Simulation summary

Formula	Symmetry	System	Method	Computed E$_{g}$ [eV]	measured
zinc blende ScN	-	-	GW (G0W0 from PBE)	3.45	ScN (rock salt, Fm-3m): band gap 1.2 eV (ARPES)
AuAgSe	P6$_{3}$/mmc, hexagonal	-	DFT (PBE)	0.00	-
WS$_{2}$	P6$_{3}$/mmc, hexagonal	+1.2% biaxial strain in the (0001) plane	DFT (LDA)	0.80	unstrained WS2 (P63/mmc): band gap 1.32 eV (indirect, bulk)
Al$_{4}$ScYN$_{6}$	Cm, monoclinic	on the lattice of YScGa4N6	DFT (PBEsol)	2.67	-